Relaxed structures from a DFT study of Bi on Ta's site in Ta3N5 (Cmcm)

They can include metastable forms and reference structures, such as a clean host or a free molecule. Learned potentials proposed many of the starting structures, and made any amorphous part.

A periodic cell (BiN100Ta59, charge +4), relaxed in r2SCAN with forces of up to 0.20 eV/Å left:
160
Lattice="5.8084 -5.1308 10.2984 5.8084 -5.1308 -10.2984 13.553 5.1308 0" pbc="T T T"
Ta 15.405 -1.454 -9.728
N 13.517 -2.047 -9.558
N 18.09 0.125 -8.611
Bi 6.475 -3.549 -7.817
Ta 9.799 -3.063 -7.718
Ta 13.553 -3.138 -7.716
N 11.647 -2.37 -7.713
N 15.46 -2.441 -7.711
N 13.539 -4.66 -6.377
N 9.641 -4.619 -6.389
N 15.429 0.435 -6.327
N 5.736 -4.775 -6.172
N 13.539 -2.008 -5.881
N 17.392 -2.021 -5.891
N 21.287 -1.991 -5.899
Ta 9.662 -6.476 -5.795
N 9.694 -1.963 -5.822
Ta 7.718 -1.356 -5.76
Ta 19.332 -1.481 -5.682
Ta 11.613 -1.363 -5.722
Ta 15.461 -1.424 -5.737
Ta 13.533 -3.757 -4.529
Ta 17.398 -3.789 -4.515
Ta 9.649 -3.729 -4.525
Ta 15.533 1.324 -4.516
Ta 5.784 -3.857 -4.443
N 11.602 -3.18 -4.359
N 15.475 -3.167 -4.359
N 19.349 -3.214 -4.351
N 7.691 -3.146 -4.403
N 13.607 2.018 -4.378
N 3.878 -3.159 -4.342
N 9.612 -5.612 -3.948
N 13.568 -5.618 -3.946
N 7.714 -0.477 -3.905
N 11.666 -0.471 -3.894
N 15.507 -0.49 -3.891
N 19.331 -0.54 -3.807
Ta 9.583 -7.141 -2.658
N 11.614 -7.78 -2.617
Ta 13.633 -7.093 -2.605
N 9.655 -2.711 -2.568
N 13.553 -2.693 -2.564
N 21.273 -2.731 -2.582
Ta 7.717 -2.017 -2.569
Ta 11.619 -2.032 -2.568
Ta 15.491 -2.032 -2.55
N 11.656 2.435 -2.562
Ta 13.581 3.153 -2.622
N 5.797 -2.727 -2.516
N 17.416 -2.735 -2.549
Ta 19.341 -2.061 -2.538
Ta 3.881 -2.02 -2.508
N 15.484 2.445 -2.53
N 9.646 -5.593 -1.269
N 13.619 -5.576 -1.254
N 21.321 -5.643 -1.251
N 17.474 -5.595 -1.234
N 3.875 -0.488 -1.2
N 7.713 -0.515 -1.211
N 11.585 -0.503 -1.22
N 15.507 -0.48 -1.216
N 19.419 -0.509 -1.167
Ta 11.604 -8.711 -0.906
N 9.634 -8.311 -0.816
N 13.558 -8.276 -0.771
N 11.616 -3.155 -0.763
N 9.652 1.932 -0.798
N 3.878 -3.17 -0.72
N 7.737 -3.173 -0.741
N 19.377 -3.151 -0.703
N 15.495 -3.134 -0.725
N 13.542 1.981 -0.713
Ta 5.829 -3.773 -0.587
Ta 17.426 -3.753 -0.605
Ta 21.277 -3.823 -0.631
Ta 9.678 -3.699 -0.615
Ta 13.553 -3.732 -0.622
Ta 7.707 1.334 -0.628
Ta 11.541 1.324 -0.628
Ta 15.542 1.343 -0.607
Ta 9.718 -6.458 0.448
Ta 13.513 3.479 0.522
Ta 13.587 -6.457 0.586
Ta 17.427 -6.487 0.581
Ta 7.737 -1.384 0.638
Ta 11.618 -1.386 0.638
Ta 15.489 -1.363 0.642
Ta 19.373 -1.372 0.628
N 11.586 -7.245 0.711
N 15.525 -7.086 0.672
Ta 3.863 -1.344 0.652
N 5.798 -1.98 0.786
N 9.674 -2.017 0.763
N 13.552 -1.952 0.77
N 17.447 -1.942 0.793
N 11.53 3.104 0.752
N 15.48 3.208 0.797
N 21.429 -2.008 0.967
N 9.752 -4.689 1.218
N 17.38 -4.65 1.231
N 21.018 -4.73 1.179
N 13.504 -4.631 1.215
N 3.84 0.521 1.236
N 7.739 0.461 1.23
N 11.579 0.467 1.222
N 15.494 0.498 1.229
N 5.816 -4.67 1.264
N 23.136 -4.293 2.109
N 13.848 -7.215 2.566
Ta 9.68 -3.161 2.584
Ta 17.337 -3.159 2.588
Ta 21.033 -3.225 2.574
Ta 5.805 -3.118 2.565
Ta 13.522 -3.119 2.587
N 7.746 -2.458 2.585
N 19.28 -2.524 2.613
N 3.863 -2.43 2.587
N 11.605 -2.44 2.579
N 15.469 -2.425 2.583
Ta 11.576 1.98 2.601
Ta 15.483 2.02 2.6
N 13.517 2.701 2.574
N 5.825 -4.674 3.937
N 9.678 -4.675 3.939
N 13.544 -4.631 3.936
N 11.589 0.461 3.929
N 15.489 0.472 3.921
N 17.408 -4.646 3.956
N 11.579 -7.161 4.138
N 21.437 -1.987 4.194
N 5.796 -1.973 4.389
N 9.679 -2.006 4.394
N 13.557 -1.96 4.396
N 17.464 -1.941 4.4
Ta 7.743 -1.377 4.51
Ta 11.623 -1.387 4.532
Ta 15.495 -1.377 4.528
Ta 19.392 -1.387 4.554
Ta 9.76 -6.488 4.667
Ta 5.823 -3.738 5.704
Ta 13.555 -3.765 5.774
Ta 17.444 -3.758 5.786
Ta 9.689 -3.721 5.752
Ta 15.486 1.34 5.76
N 3.874 -3.174 5.91
N 7.742 -3.164 5.917
N 11.624 -3.164 5.915
N 15.515 -3.176 5.901
N 9.761 -5.609 6.402
N 11.6 -0.5 6.372
N 15.502 -0.499 6.369
N 19.418 -0.461 6.409
N 9.692 -2.683 7.709
N 13.567 -2.698 7.713
Ta 11.653 -2.013 7.712
Ta 15.505 -2.035 7.692
N 19.348 -0.403 9.303
N 11.614 -3.174 9.499
Ta 9.685 -3.745 9.672

A periodic cell (BiN100Ta59, charge -2), relaxed in r2SCAN with forces of up to 0.14 eV/Å left:
160
Lattice="5.8084 -5.1308 10.2984 5.8084 -5.1308 -10.2984 13.553 5.1308 0" pbc="T T T"
Ta 15.499 -1.361 -9.676
N 13.565 -1.968 -9.542
N 5.809 -4.739 -9.275
Ta 9.701 -3.066 -7.724
Ta 13.563 -3.1 -7.724
N 11.633 -2.399 -7.724
N 15.495 -2.423 -7.723
N 9.643 -4.634 -6.384
N 13.547 -4.642 -6.383
N 15.531 0.487 -6.383
N 5.812 -4.739 -6.171
N 9.709 -1.985 -5.857
N 13.564 -1.969 -5.905
N 17.424 -2 -5.899
N 21.296 -1.996 -5.9
Ta 9.671 -6.485 -5.777
Ta 7.735 -1.36 -5.755
Ta 11.618 -1.374 -5.753
Ta 15.498 -1.361 -5.77
Ta 19.36 -1.427 -5.688
Ta 9.679 -3.754 -4.536
Ta 13.556 -3.761 -4.538
Ta 17.414 -3.78 -4.528
Ta 15.496 1.372 -4.537
Ta 5.809 -3.805 -4.447
N 3.873 -3.166 -4.361
N 7.748 -3.165 -4.356
N 11.627 -3.172 -4.373
N 15.489 -3.169 -4.386
N 19.36 -3.211 -4.361
N 13.543 1.947 -4.405
N 9.686 -5.615 -3.941
N 13.556 -5.611 -3.939
N 7.8 -0.466 -3.886
N 11.626 -0.487 -3.915
N 15.485 -0.49 -3.928
N 19.358 -0.528 -3.814
N 11.617 -7.798 -2.612
Ta 9.677 -7.144 -2.582
Ta 13.562 -7.141 -2.582
N 9.686 -2.696 -2.568
N 13.56 -2.698 -2.575
N 17.416 -2.728 -2.569
N 21.299 -2.721 -2.574
Ta 19.36 -2.057 -2.551
Ta 3.869 -2.013 -2.566
Ta 7.754 -2.01 -2.565
Ta 11.623 -2.029 -2.569
Ta 15.495 -2.026 -2.577
N 11.608 2.403 -2.578
N 15.491 2.409 -2.574
Ta 13.552 3.074 -2.596
N 5.808 -2.667 -2.536
N 9.619 -5.598 -1.26
N 13.608 -5.597 -1.261
N 17.435 -5.618 -1.233
N 21.295 -5.621 -1.221
N 3.879 -0.484 -1.208
N 7.749 -0.48 -1.209
N 11.608 -0.497 -1.223
N 15.508 -0.494 -1.226
N 19.35 -0.488 -1.201
N 9.681 -8.296 -0.788
N 13.556 -8.296 -0.791
N 3.874 -3.167 -0.752
N 11.617 -3.172 -0.759
N 15.487 -3.161 -0.758
N 13.551 1.92 -0.787
N 9.68 1.962 -0.761
Ta 11.617 -8.935 -0.702
N 7.743 -3.156 -0.748
N 19.351 -3.184 -0.743
Ta 5.807 -3.767 -0.605
Ta 9.672 -3.77 -0.626
Ta 13.558 -3.769 -0.626
Ta 17.42 -3.769 -0.614
Ta 21.303 -3.758 -0.611
Ta 7.747 1.37 -0.611
Ta 11.604 1.352 -0.621
Ta 15.503 1.355 -0.623
Ta 13.552 3.703 0.541
N 11.616 -7.003 0.58
Ta 9.686 -6.491 0.61
Ta 13.544 -6.491 0.608
Ta 17.428 -6.504 0.606
Ta 3.863 -1.355 0.629
Ta 7.741 -1.366 0.627
Ta 11.613 -1.383 0.621
Ta 15.488 -1.379 0.619
Ta 19.358 -1.37 0.622
N 15.518 -7.115 0.709
N 21.269 -1.988 0.713
N 5.8 -1.957 0.767
N 9.675 -1.961 0.765
N 13.552 -1.963 0.763
N 17.418 -1.984 0.764
N 11.616 3.131 0.75
N 15.489 3.136 0.751
N 17.416 -4.657 1.229
N 5.806 -4.644 1.238
N 9.676 -4.634 1.216
N 13.554 -4.635 1.215
N 21.339 -4.644 1.235
N 3.835 0.497 1.236
N 7.738 0.489 1.235
N 11.607 0.468 1.227
N 15.494 0.47 1.226
Bi 11.616 -8.335 2.576
N 9.525 -7.338 2.575
N 13.708 -7.335 2.576
Ta 5.795 -3.105 2.575
Ta 9.672 -3.119 2.575
Ta 13.546 -3.12 2.575
Ta 17.413 -3.118 2.575
Ta 21.28 -3.074 2.575
N 3.863 -2.426 2.575
N 7.741 -2.431 2.575
N 11.612 -2.44 2.575
N 15.482 -2.439 2.575
N 19.346 -2.417 2.575
Ta 11.624 2.005 2.575
Ta 15.472 2.007 2.575
N 13.55 2.656 2.575
N 17.417 -4.657 3.921
N 5.807 -4.644 3.912
N 9.677 -4.634 3.934
N 13.554 -4.635 3.935
N 11.607 0.468 3.924
N 15.495 0.47 3.925
N 5.799 -1.957 4.383
N 9.675 -1.96 4.385
N 13.551 -1.963 4.387
N 17.417 -1.984 4.387
N 21.269 -1.988 4.437
Ta 9.686 -6.491 4.54
Ta 7.74 -1.365 4.524
Ta 11.612 -1.383 4.531
Ta 15.487 -1.379 4.532
Ta 19.358 -1.37 4.529
N 11.616 -7.004 4.571
Ta 5.808 -3.767 5.755
Ta 9.673 -3.769 5.776
Ta 13.559 -3.77 5.775
Ta 17.421 -3.769 5.764
Ta 15.504 1.355 5.772
N 3.874 -3.167 5.903
N 7.743 -3.156 5.898
N 11.618 -3.172 5.91
N 15.488 -3.161 5.91
N 9.619 -5.598 6.41
N 11.607 -0.497 6.373
N 15.508 -0.494 6.377
N 19.35 -0.488 6.351
N 9.686 -2.696 7.718
N 13.56 -2.698 7.726
Ta 11.623 -2.029 7.72
Ta 15.495 -2.026 7.728
N 19.358 -0.527 8.965
N 11.627 -3.172 9.524
Ta 9.678 -3.753 9.685

A periodic cell (BiN100Ta59, charge -1, atomic moments summing to 0.8 μB), relaxed in r2SCAN:
160
Lattice="5.8084 -5.1308 10.2984 5.8084 -5.1308 -10.2984 13.553 5.1308 0" pbc="T T T"
Ta 15.496 -1.373 -9.679
N 13.562 -1.975 -9.542
N 5.813 -4.723 -9.243
Ta 9.701 -3.096 -7.724
Ta 13.558 -3.11 -7.724
N 11.63 -2.412 -7.724
N 15.493 -2.433 -7.724
N 9.658 -4.646 -6.381
N 13.548 -4.649 -6.382
N 15.518 0.476 -6.379
N 5.812 -4.723 -6.205
N 9.701 -1.985 -5.875
N 13.562 -1.975 -5.906
N 17.422 -2.002 -5.902
N 21.3 -1.999 -5.904
Ta 9.675 -6.498 -5.775
Ta 11.619 -1.376 -5.759
Ta 15.495 -1.372 -5.767
Ta 7.745 -1.365 -5.743
Ta 19.361 -1.433 -5.715
Ta 9.681 -3.761 -4.534
Ta 13.555 -3.766 -4.537
Ta 17.417 -3.782 -4.529
Ta 15.496 1.363 -4.535
Ta 5.811 -3.796 -4.442
N 3.872 -3.167 -4.362
N 7.75 -3.166 -4.358
N 11.624 -3.173 -4.378
N 15.49 -3.173 -4.386
N 19.361 -3.196 -4.373
N 13.549 1.949 -4.4
N 9.682 -5.62 -3.938
N 13.558 -5.616 -3.937
N 7.783 -0.473 -3.893
N 11.626 -0.491 -3.918
N 15.491 -0.494 -3.926
N 19.36 -0.52 -3.847
N 11.618 -7.811 -2.607
Ta 9.677 -7.15 -2.585
Ta 13.565 -7.147 -2.586
N 9.687 -2.7 -2.568
N 13.56 -2.704 -2.576
N 17.422 -2.728 -2.571
N 21.299 -2.721 -2.577
Ta 19.363 -2.051 -2.553
Ta 3.868 -2.019 -2.564
Ta 7.757 -2.016 -2.562
Ta 11.624 -2.03 -2.571
Ta 15.496 -2.03 -2.575
N 11.613 2.403 -2.577
N 15.49 2.41 -2.572
Ta 13.554 3.081 -2.595
N 5.81 -2.681 -2.542
N 9.641 -5.605 -1.254
N 13.592 -5.604 -1.255
N 17.435 -5.622 -1.231
N 21.301 -5.625 -1.223
N 3.874 -0.489 -1.212
N 7.751 -0.486 -1.212
N 11.614 -0.499 -1.223
N 15.504 -0.497 -1.226
N 19.356 -0.493 -1.209
N 9.68 -8.298 -0.787
N 13.558 -8.297 -0.791
N 3.874 -3.173 -0.754
N 7.744 -3.162 -0.75
N 11.619 -3.173 -0.759
N 15.49 -3.166 -0.759
N 13.552 1.935 -0.776
N 9.681 1.958 -0.762
Ta 11.618 -8.926 -0.707
N 19.357 -3.183 -0.749
Ta 5.81 -3.771 -0.606
Ta 9.677 -3.769 -0.622
Ta 13.558 -3.768 -0.623
Ta 17.423 -3.773 -0.616
Ta 21.304 -3.767 -0.615
Ta 11.607 1.35 -0.621
Ta 7.745 1.365 -0.613
Ta 15.5 1.352 -0.622
N 11.618 -7.038 0.633
Ta 9.68 -6.496 0.597
Ta 13.555 -6.496 0.595
Ta 17.429 -6.507 0.61
Ta 3.867 -1.367 0.626
Ta 7.744 -1.371 0.627
Ta 11.616 -1.385 0.622
Ta 15.49 -1.382 0.619
Ta 19.36 -1.376 0.623
Ta 13.553 3.698 0.567
N 15.51 -7.115 0.725
N 21.28 -1.988 0.729
N 5.804 -1.968 0.766
N 9.679 -1.969 0.764
N 13.554 -1.971 0.763
N 17.422 -1.985 0.762
N 11.614 3.129 0.753
N 15.492 3.132 0.754
N 5.808 -4.652 1.234
N 17.42 -4.659 1.228
N 21.326 -4.654 1.23
N 9.67 -4.645 1.218
N 13.564 -4.646 1.216
N 3.849 0.485 1.231
N 7.738 0.482 1.232
N 11.613 0.467 1.227
N 15.49 0.468 1.226
Bi 11.619 -8.335 2.575
N 9.563 -7.417 2.575
N 13.673 -7.413 2.575
Ta 5.801 -3.114 2.574
Ta 9.675 -3.126 2.574
Ta 13.55 -3.128 2.574
Ta 17.416 -3.122 2.575
Ta 21.279 -3.104 2.574
N 3.866 -2.436 2.575
N 7.742 -2.436 2.575
N 11.615 -2.448 2.575
N 15.486 -2.441 2.575
N 19.35 -2.426 2.575
Ta 11.616 2.003 2.575
Ta 15.482 2.004 2.574
N 13.551 2.679 2.575
N 5.809 -4.652 3.915
N 17.421 -4.659 3.921
N 9.671 -4.645 3.932
N 13.564 -4.646 3.933
N 11.613 0.467 3.922
N 15.491 0.468 3.923
N 5.803 -1.968 4.383
N 9.678 -1.969 4.385
N 13.553 -1.972 4.386
N 17.421 -1.985 4.387
N 21.279 -1.988 4.42
N 11.618 -7.038 4.516
Ta 7.743 -1.371 4.523
Ta 11.615 -1.385 4.528
Ta 15.489 -1.382 4.531
Ta 19.36 -1.376 4.527
Ta 9.679 -6.497 4.552
Ta 5.811 -3.771 5.755
Ta 9.678 -3.769 5.771
Ta 13.559 -3.769 5.771
Ta 17.424 -3.773 5.764
Ta 15.501 1.351 5.77
N 3.875 -3.173 5.904
N 7.745 -3.162 5.9
N 11.62 -3.173 5.908
N 15.491 -3.166 5.909
N 9.641 -5.604 6.403
N 11.613 -0.499 6.373
N 15.503 -0.497 6.376
N 19.357 -0.493 6.358
N 9.687 -2.7 7.717
N 13.56 -2.703 7.725
Ta 11.624 -2.03 7.721
Ta 15.496 -2.03 7.726
N 19.359 -0.52 8.997
N 11.623 -3.173 9.528
Ta 9.68 -3.761 9.682

A periodic cell (BiN100Ta59, charge +1, atomic moments summing to 0.7 μB), relaxed in r2SCAN with forces of up to 0.31 eV/Å left:
160
Lattice="5.8084 -5.1308 10.2984 5.8084 -5.1308 -10.2984 13.553 5.1308 0" pbc="T T T"
Ta 15.469 -1.423 -9.687
N 13.537 -1.984 -9.543
N 5.997 -4.716 -9.201
Bi 4.624 -4.003 -7.79
Ta 9.652 -3.068 -7.735
Ta 13.535 -3.106 -7.723
N 11.612 -2.395 -7.719
N 15.489 -2.432 -7.725
N 9.655 -4.629 -6.366
N 13.534 -4.632 -6.374
N 15.532 0.453 -6.351
N 5.795 -4.683 -6.208
N 9.71 -1.976 -5.856
N 13.556 -1.968 -5.904
N 17.429 -1.97 -5.906
N 21.304 -1.994 -5.897
Ta 7.809 -1.399 -5.853
Ta 9.669 -6.479 -5.785
Ta 11.627 -1.377 -5.753
Ta 15.489 -1.398 -5.749
Ta 19.373 -1.446 -5.71
Ta 9.666 -3.759 -4.523
Ta 13.545 -3.755 -4.523
Ta 17.419 -3.768 -4.519
Ta 15.506 1.334 -4.509
Ta 5.817 -3.826 -4.405
N 11.611 -3.169 -4.373
N 15.494 -3.157 -4.378
N 19.361 -3.157 -4.369
N 3.877 -3.124 -4.402
N 7.712 -3.135 -4.421
N 13.571 1.97 -4.426
N 9.651 -5.618 -3.929
N 13.542 -5.593 -3.922
N 7.714 -0.477 -3.921
N 11.655 -0.479 -3.913
N 15.497 -0.491 -3.9
N 19.42 -0.514 -3.834
N 11.604 -7.813 -2.589
Ta 9.667 -7.166 -2.614
N 5.801 -2.693 -2.557
N 9.662 -2.681 -2.579
N 13.554 -2.696 -2.572
N 21.292 -2.742 -2.57
Ta 3.876 -1.997 -2.553
Ta 7.733 -1.976 -2.597
Ta 11.629 -2.02 -2.574
N 11.624 2.417 -2.586
N 15.501 2.416 -2.581
Ta 13.566 3.101 -2.588
Ta 13.547 -7.107 -2.544
N 17.434 -2.717 -2.548
Ta 19.378 -2.053 -2.524
Ta 15.49 -2.041 -2.549
N 9.639 -5.565 -1.28
N 13.565 -5.613 -1.22
N 17.461 -5.609 -1.224
N 21.314 -5.63 -1.237
N 3.86 -0.483 -1.195
N 7.728 -0.471 -1.221
N 11.607 -0.477 -1.228
N 15.502 -0.498 -1.224
N 19.41 -0.496 -1.184
N 9.651 -8.307 -0.777
N 13.547 -8.284 -0.773
N 3.881 -3.174 -0.769
N 7.727 -3.138 -0.757
N 11.613 -3.14 -0.765
N 13.563 1.949 -0.786
N 9.683 1.967 -0.758
Ta 11.636 -8.879 -0.659
N 15.483 -3.177 -0.745
N 19.383 -3.154 -0.701
Ta 13.543 -3.798 -0.606
Ta 17.421 -3.768 -0.609
Ta 21.307 -3.817 -0.62
Ta 5.814 -3.75 -0.588
Ta 9.665 -3.677 -0.619
Ta 7.731 1.376 -0.619
Ta 11.615 1.36 -0.628
Ta 15.515 1.353 -0.622
Ta 9.726 -6.409 0.455
Ta 13.581 3.691 0.527
N 11.545 -7.068 0.601
Ta 17.388 -6.523 0.616
Ta 7.724 -1.354 0.622
Ta 11.621 -1.364 0.619
Ta 15.472 -1.369 0.618
Ta 19.354 -1.362 0.622
Ta 3.864 -1.349 0.632
N 15.475 -7.115 0.721
Ta 13.451 -6.544 0.725
N 9.665 -1.959 0.745
N 15.505 3.116 0.747
N 5.793 -1.975 0.767
N 13.538 -1.96 0.763
N 17.422 -1.95 0.772
N 11.629 3.182 0.766
N 21.393 -1.971 0.995
N 5.801 -4.654 1.246
N 17.344 -4.663 1.223
N 21.206 -4.697 1.217
N 9.697 -4.616 1.218
N 13.463 -4.646 1.234
N 3.844 0.494 1.241
N 7.725 0.489 1.232
N 11.621 0.494 1.222
N 15.481 0.475 1.227
N 13.647 -7.375 2.597
Ta 17.284 -3.172 2.573
Ta 20.978 -3.181 2.564
Ta 5.793 -3.101 2.587
Ta 9.647 -3.095 2.577
Ta 13.5 -3.122 2.573
N 19.218 -2.543 2.564
N 3.863 -2.425 2.583
N 7.728 -2.397 2.577
N 11.587 -2.412 2.578
N 15.434 -2.424 2.573
Ta 11.623 2.017 2.574
Ta 15.483 2.01 2.575
N 13.559 2.722 2.586
N 10.822 -7.111 3.267
N 17.375 -4.659 3.937
N 5.786 -4.645 3.92
N 13.585 -4.636 3.927
N 11.621 0.495 3.931
N 15.474 0.477 3.927
N 9.519 -4.568 3.966
N 21.277 -1.979 4.232
N 11.53 -6.898 4.376
N 5.795 -1.967 4.394
N 13.537 -1.959 4.386
N 17.403 -1.963 4.381
N 9.67 -1.935 4.403
Ta 11.616 -1.359 4.534
Ta 15.459 -1.369 4.538
Ta 7.733 -1.348 4.538
Ta 19.308 -1.351 4.557
Ta 9.514 -6.352 4.662
Ta 13.546 -3.783 5.762
Ta 17.428 -3.765 5.775
Ta 5.818 -3.736 5.764
Ta 9.671 -3.664 5.823
Ta 15.496 1.354 5.771
N 3.867 -3.17 5.913
N 15.486 -3.171 5.909
N 7.725 -3.119 5.921
N 11.622 -3.14 5.913
N 11.622 -0.474 6.384
N 15.478 -0.493 6.38
N 19.389 -0.483 6.35
N 9.68 -5.524 6.47
N 9.677 -2.662 7.734
N 13.557 -2.697 7.734
Ta 11.637 -2.008 7.732
Ta 15.492 -2.037 7.71
N 19.359 -0.499 9.005
N 11.61 -3.161 9.53
Ta 9.666 -3.744 9.699

A periodic cell (BiN100Ta59, charge +3, atomic moments summing to 0.6 μB), relaxed in r2SCAN with forces of up to 0.11 eV/Å left:
160
Lattice="5.8084 -5.1308 10.2984 5.8084 -5.1308 -10.2984 13.553 5.1308 0" pbc="T T T"
Ta 15.437 -1.445 -9.702
N 13.52 -2.015 -9.556
N 18.455 0.189 -8.955
N 17.509 0.377 -8.295
Ta 9.666 -3.086 -7.717
Ta 13.526 -3.123 -7.726
N 11.595 -2.423 -7.728
N 15.465 -2.439 -7.729
N 13.538 -4.655 -6.389
N 9.659 -4.635 -6.392
N 5.928 -4.639 -6.252
N 15.428 0.446 -6.342
N 9.688 -1.989 -5.882
N 13.539 -1.993 -5.911
N 17.418 -1.972 -5.931
N 21.29 -1.981 -5.924
Ta 9.667 -6.486 -5.817
Ta 11.614 -1.38 -5.754
Ta 15.479 -1.41 -5.769
Ta 19.358 -1.371 -5.76
Ta 7.764 -1.326 -5.7
Ta 17.419 -3.769 -4.551
Ta 9.672 -3.753 -4.54
Ta 13.545 -3.755 -4.544
Ta 15.518 1.32 -4.531
Ta 5.82 -3.781 -4.442
N 11.612 -3.171 -4.379
N 15.487 -3.162 -4.399
N 19.349 -3.155 -4.412
N 13.594 2 -4.396
N 3.86 -3.153 -4.319
N 7.749 -3.155 -4.342
N 9.649 -5.626 -3.965
N 13.56 -5.609 -3.952
N 11.662 -0.482 -3.916
N 15.506 -0.498 -3.908
N 19.294 -0.502 -3.871
N 7.839 -0.448 -3.875
Ta 9.579 -7.158 -2.684
N 11.607 -7.795 -2.623
Ta 13.62 -7.097 -2.602
N 9.69 -2.709 -2.557
N 13.567 -2.713 -2.578
N 17.423 -2.736 -2.574
N 21.259 -2.719 -2.618
Ta 7.754 -2.009 -2.553
Ta 11.639 -2.029 -2.575
Ta 15.499 -2.041 -2.577
Ta 19.335 -2.036 -2.587
N 11.649 2.428 -2.57
Ta 13.576 3.151 -2.613
N 5.809 -2.689 -2.518
Ta 3.863 -2.033 -2.477
N 15.474 2.429 -2.532
N 9.566 -5.568 -1.321
N 13.635 -5.599 -1.253
N 21.347 -5.648 -1.251
N 17.455 -5.609 -1.228
N 3.909 -0.499 -1.181
N 7.716 -0.499 -1.202
N 11.597 -0.517 -1.223
N 15.507 -0.499 -1.234
N 19.425 -0.501 -1.199
Ta 11.603 -8.742 -0.913
N 9.619 -8.319 -0.852
N 13.564 -8.324 -0.809
N 11.639 -3.182 -0.771
N 9.65 1.937 -0.798
N 3.88 -3.189 -0.73
N 7.747 -3.159 -0.744
N 15.507 -3.146 -0.742
N 19.371 -3.147 -0.745
N 13.542 1.95 -0.74
Ta 5.84 -3.769 -0.603
Ta 13.57 -3.758 -0.622
Ta 17.434 -3.765 -0.615
Ta 21.27 -3.826 -0.64
Ta 9.696 -3.681 -0.632
Ta 7.712 1.349 -0.622
Ta 11.553 1.333 -0.621
Ta 15.529 1.32 -0.626
Ta 9.689 -6.441 0.369
N 11.592 -7.13 0.474
Ta 13.549 3.503 0.488
Ta 13.547 -6.5 0.591
Ta 17.404 -6.511 0.608
Ta 7.746 -1.376 0.639
Ta 11.633 -1.388 0.621
Ta 15.496 -1.376 0.628
Ta 19.38 -1.381 0.598
N 15.478 -7.115 0.736
Ta 3.876 -1.363 0.662
N 11.556 3.041 0.719
N 5.812 -1.987 0.777
N 9.685 -2.019 0.753
N 13.562 -1.976 0.761
N 17.452 -1.951 0.784
N 15.493 3.187 0.774
N 21.411 -2.006 0.93
N 5.829 -4.679 1.24
N 9.767 -4.699 1.207
N 13.509 -4.66 1.217
N 17.374 -4.661 1.222
N 21.036 -4.709 1.16
N 11.599 0.444 1.231
N 3.848 0.495 1.236
N 7.74 0.47 1.229
N 15.485 0.484 1.215
N 13.571 -7.409 2.576
Ta 9.693 -3.165 2.574
Ta 17.341 -3.164 2.577
Ta 21.058 -3.207 2.561
Ta 5.818 -3.132 2.555
Ta 13.529 -3.134 2.577
N 3.872 -2.452 2.576
N 7.758 -2.461 2.577
N 11.613 -2.451 2.577
N 19.297 -2.55 2.585
N 15.471 -2.432 2.571
Ta 11.592 2.001 2.565
Ta 15.477 2.016 2.585
N 13.534 2.71 2.552
Bi 11.489 -8.041 2.719
N 5.834 -4.678 3.916
N 17.395 -4.655 3.94
N 13.571 -4.635 3.94
N 11.605 0.472 3.912
N 15.483 0.471 3.904
N 9.69 -4.66 3.953
N 21.396 -1.99 4.213
N 5.8 -1.979 4.369
N 9.683 -1.995 4.392
N 13.563 -1.965 4.386
N 17.46 -1.949 4.373
Ta 7.737 -1.369 4.503
Ta 11.635 -1.372 4.523
Ta 15.502 -1.376 4.524
Ta 19.392 -1.393 4.547
N 11.598 -6.917 4.665
Ta 9.669 -6.403 4.807
Ta 5.819 -3.746 5.692
Ta 15.466 1.353 5.737
Ta 17.449 -3.769 5.775
Ta 9.681 -3.659 5.771
Ta 13.575 -3.739 5.784
N 3.868 -3.182 5.885
N 11.631 -3.157 5.912
N 15.523 -3.155 5.892
N 7.728 -3.139 5.902
N 11.63 -0.481 6.362
N 15.484 -0.485 6.36
N 19.407 -0.471 6.375
N 9.564 -5.537 6.493
N 9.693 -2.667 7.702
N 13.566 -2.689 7.713
Ta 11.654 -1.998 7.716
Ta 15.513 -2.027 7.697
N 19.396 -0.458 9.184
N 11.605 -3.161 9.511
Ta 9.682 -3.765 9.69
